{"compound": "PdSi", "space_group": "P213", "method": "PBEsol", "Poisson's ratio (Voigt–Reuss–Hill average)": 0.421, "longitudinal wave velocity of the polycrystalline aggregate [km/s]": 5.151, "polycrystalline transverse sound velocity [km/s]": 1.904, "Debye temperature (elastic) [K]": 266.9}
{"compound": "potassium chloride KCl", "method": "r2SCAN+rVV10", "Poisson's ratio (Voigt–Reuss–Hill average)": 0.281, "longitudinal wave velocity of the polycrystalline aggregate [km/s]": 4.200, "polycrystalline transverse sound velocity [km/s]": 2.318, "Debye temperature (elastic) [K]": 246.8, "expt.": "Poisson's ratio 0.27 (sylvite, isotropic polycrystal average), longitudinal speed of sound 3.88 km/s (sylvite, isotropic polycrystal average), transverse speed of sound 2.18 km/s (sylvite, isotropic polycrystal average), Debye temperature 235 K (calorimetric, limit T to 0 K)"}
{"compound": "rock-salt GaN", "space_group": "Fm-3m", "method": "WC", "Poisson's ratio (Voigt–Reuss–Hill average)": 0.228, "longitudinal wave velocity of the polycrystalline aggregate [km/s]": 7.669, "polycrystalline transverse sound velocity [km/s]": 4.552, "Debye temperature (elastic) [K]": 709.3, "expt.": "GaN (P63mc): Poisson's ratio 0.18 (single crystal, 298 K), longitudinal speed of sound 7.8 km/s (from the single-crystal elastic constants), transverse speed of sound 4.44 km/s (from the single-crystal elastic constants), Debye temperature 653 K (single crystal, from elastic constants, average of measured single-crystal elastic constants)"}
{"compound": "rock-salt PbS", "method": "LDA", "Poisson's ratio (Voigt–Reuss–Hill average)": 0.269, "longitudinal wave velocity of the polycrystalline aggregate [km/s]": 3.809, "polycrystalline transverse sound velocity [km/s]": 2.142, "Debye temperature (elastic) [K]": 242.0, "expt.": "Poisson's ratio 0.267 (treated as isotropic solid), longitudinal speed of sound 3.77 km/s (galena, mean value for mineral), transverse speed of sound 1840 m/s (cubic, 298 K), Debye temperature 225 K (cubic NaCl, calorimetric, three-dimensional Debye fit, 50 K to room temperature)"}
{"compound": "B1 InN", "system": "in the unit cell of ScN", "method": "LDA", "Poisson's ratio (Voigt–Reuss–Hill average)": 0.299, "longitudinal wave velocity of the polycrystalline aggregate [km/s]": 7.484, "polycrystalline transverse sound velocity [km/s]": 4.006, "Debye temperature (elastic) [K]": 601.3, "expt.": "unstrained InN (P63mc): Debye temperature 660 K (298 K)"}
{"compound": "rock-salt TiC", "method": "PBE", "Poisson's ratio (Voigt–Reuss–Hill average)": 0.211, "longitudinal wave velocity of the polycrystalline aggregate [km/s]": 10.05, "polycrystalline transverse sound velocity [km/s]": 6.079, "Debye temperature (elastic) [K]": 922.7, "expt.": "Poisson's ratio 0.19, longitudinal speed of sound 10.12 km/s (ceramic, ultrasonic pulse-echo), transverse speed of sound 6.1 km/s (ceramic, 96% dense, pulse-echo ultrasonic), Debye temperature 929 K (300 K)"}
{"compound": "cubic rubidium fluoride RbF", "space_group": "No. 225", "method": "SCAN", "Poisson's ratio (Voigt–Reuss–Hill average)": 0.302, "longitudinal wave velocity of the polycrystalline aggregate [km/s]": 3.626, "polycrystalline transverse sound velocity [km/s]": 1.932, "Debye temperature (elastic) [K]": 229.0, "expt.": "Poisson's ratio 0.276 (298.15 K), longitudinal speed of sound 3.416 km/s (rock salt, 295 K, Hill average of single-crystal constants, ultrasonic pulse), transverse speed of sound 1.82 km/s (rock salt, polycrystal), Debye temperature 216 K (NaCl structure, 298 K, from Debye-Waller factors, X-ray/neutron diffraction or Mossbauer)"}
{"compound": "cubic AlN", "space_group": "No. 216", "method": "optB88-vdW", "Poisson's ratio (Voigt–Reuss–Hill average)": 0.231, "Vickers hardness predicted by an empirical model [GPa]": 19.06, "longitudinal wave velocity of the polycrystalline aggregate [km/s]": 10.59, "polycrystalline transverse sound velocity [km/s]": 6.266, "Debye temperature (elastic) [K]": 941.1, "expt.": "AlN (P63mc): Poisson's ratio 0.25 (ceramic, hot-pressed), longitudinal speed of sound 10570 m/s, transverse speed of sound 6.27 km/s (typical polycrystalline ceramic, density 3.23 g/cm3); AlN (hexagonal, P63mc): Debye temperature 950 K (from elastic constants, from polycrystalline elastic constants); AlN (wurtzite, P63mc): Vickers hardness 12.06 GPa"}